Computed values

erbium orthoferrite (ErFeO$_{3}$) (space group Pnma, No. 62) / r2SCAN+U / cell volume per atom: 11 Å3/atom [measured: volume 11.15 Å³/atom (diffraction)]
chalcopyrite GaAs$_{0.5}$P$_{0.5}$ (space group I$\bar{4}$2d, No. 122) / r²SCAN / cell volume per atom: 21 Å3/atom